First-principles data

[HISS] RaF2 (Fm-3m), (110) surface, 9.0 Å film: EA = 0.63 eV
[r2SCAN meta-GGA] trigonal BaSr3Zn3F14 (P31m, No. 157): calculated energy band gap = 5.58 eV
[HSE12s] tetragonal Ti3CN2 (P4/nmm, No. 129): average DOS within approximately ±0.4 eV of the Fermi level = 0.273 states/eV per atom
[r2SCAN+rVV10] cubic dinickel silicide (Ni2Si) (Fm-3m, No. 225), (111) face, thickness t = 15.2 Å (remark: doubtful: it includes the strain energy of another functional's geometry): specific surface energy = 1.79 J/m²
[DFT (PBEsol)] orthorhombic PtZn3 (Pmmn, No. 59): bulk modulus B_0 = 144 GPa
[MACE-MPA-0+D3(BJ) (machine-learned potential)] monoclinic ZrTeSe4 (C2/m, No. 12): formation enthalpy = -0.66 eV per atom
[PET-MAD-S 1.6 (machine-learned potential)] Sc4Zr5 (I4/mmm), (110) surface, 13.5 Å film: specific surface energy = 1.13 J/m²
[DFT (PBEsol)] tetragonal ZrCoPt2 (I4/mmm, No. 139): bulk modulus B_0 = 225 GPa
[r2SCAN meta-GGA] L12 Ni3Ge: unit cell dimension a = 3.534 Å, density ρ = 9.356 g cm⁻³, ⟨d_NN⟩ = 2.499 Å, smallest interatomic separation = 2.499 Å; vs observed: a = 3.572 Å
[r2SCAN meta-GGA] rhombohedral GdCuO2 (R-3m, No. 166): bulk modulus B_0 = 123 GPa
[HSE06 hybrid DFT] Sn2Si5CGe6 (P1), neutral Cu interstitial, 28-atom cell, from the pure elements (remark: doubtful: it includes the strain energy of another functional's geometry): energy of formation = -0.02 eV
[DFT (PBEsol)] tetragonal Ta3Mo2Fe (110) (P4/mmm, No. 123), thickness t = 6.7 Å: specific surface energy = 2.96 J/m²
[PET-OMat-S (machine-learned potential)] triclinic In3Al3P5As (P1, No. 1), substitutional Cd impurity at the In site (site 2 of 3), substituted fraction x = 1/6: substitution energy E_sub = 0.80 eV
[HSE06 hybrid DFT] NiN2S2 (C2/m): calculated max. energy gap near E_F = 1.008 eV, calculated HOMO-LUMO energy gap ΔE_HL = 1.008 eV
[mBEEF] tetragonal MoPtNi2 (100) (I4/mmm, No. 139), thickness t = 9.3 Å: average DOS within approximately ±0.2 eV of the Fermi level = 0.913 states/eV per atom
[r2SCAN meta-GGA] Hf3CoSi3 (C2/m), Al substituting for Si (next to 3 Co, 5 Hf and 1 Si), 1 in 18: unit cell dimension a = 9.809 Å, length of lattice vector b = 3.821 Å, unit cell dimension c = 12.67 Å, average distance from the dopant site to its 9 nearest neighbors = 2.605 Å, relative change in volume per atom = 0.571 %
[r2SCAN+D3(BJ)-ATM] trigonal SnAg2InBi (P3m1, No. 156): average DOS within approximately ±0.4 eV of the Fermi level = 0.359 states/eV per atom
[DFT-LDA] rock-salt scandium monoselenide, substitutional La impurity at the Sc site, substituted fraction x = 1/16: average DOS within approximately ±0.4 eV of the Fermi level = 0.658 states/eV per atom
[r2SCAN meta-GGA] tetragonal Mg3VRh4 (P4/mmm, No. 123): average DOS within approximately ±0.4 eV of the Fermi level = 0.606 states/eV per atom, DOS spin polarization near E_F = 29.21 %, max. atomic spin moment m_s = 0.644 μB
[r2SCAN meta-GGA] hexagonal Nb4InC2Bi (P-6m2, No. 187): average DOS within approximately ±0.2 eV of the Fermi level = 0.444 states/eV per atom
[HISS] trigonal Ca2H3Br (10-10) (P-3m1, No. 164), thickness t = 10.0 Å (remark: doubtful: it includes the strain energy of another functional's geometry): specific surface energy = 0.90 J/m²
[HSE06 hybrid DFT] SrAg2GeS4 (I222): calculated energy band gap = 1.41 eV; vs observed: SrAg2GeS4 (tetragonal Ag2BaGeS4 type, I-42m): band gap 1.73 eV (powder, diffuse reflectance)
[DFT (PBEsol)] monoclinic ordered KAl0.5Ga0.5Se2 (C2, No. 5): calculated energy band gap = 2.47 eV
[DFT (PBEsol)] orthorhombic Al4N2PSb (Amm2, No. 38): average DOS within approximately ±0.4 eV of the Fermi level = 0.275 states/eV per atom
[r2SCAN meta-GGA] orthorhombic zinc orthovanadate (Zn3V2O8) (Cmce, No. 64), substitutional P impurity at the Zn site (site 1 of 2), substituted fraction x = 1/6 (remark: doubtful): max. atomic spin moment m_s = 1.127 μB
[r2SCAN+rVV10] orthorhombic TiSiC2 (Pmc21, No. 26), substitutional Hf impurity at the Ti site, substituted fraction x = 1/8: substitution energy E_sub = 0.05 eV
[MACE-MPA-0 (machine-learned potential)] CuGaSi2O6 (R3): formation enthalpy = -2.08 eV per atom
[MS1] tetragonal Y2Sc2CSb2 (I4/mmm, No. 139) (remark: doubtful: it includes the strain energy of another functional's geometry): formation enthalpy = -0.99 eV per atom
[r2SCAN meta-GGA] trigonal PtSeTe (P3m1, No. 156), neutral Pt self-interstitial, calculated in a cell of 45 atoms: average DOS within approximately ±0.4 eV of the Fermi level = 0.359 states/eV per atom
[r2SCAN+D3(BJ)-ATM] orthorhombic TiCu2 (100) (Cmcm, No. 63), thickness t = 7.9 Å: average DOS within approximately ±0.4 eV of the Fermi level = 1.013 states/eV per atom
[DFT (PBEsol)] rhombohedral LiSc2NbO6 (R3, No. 146), substitutional Co impurity at the Li site, substituted fraction x = 1/4: net magnetic moment of the simulation cell (spin only) = 2 μB, max. atomic spin moment m_s = 1.984 μB
[r2SCAN meta-GGA] MgB2C2 (Pnnm), neutral C vacancy, 60-atom cell, from the pure elements: energy of formation = 4.76 eV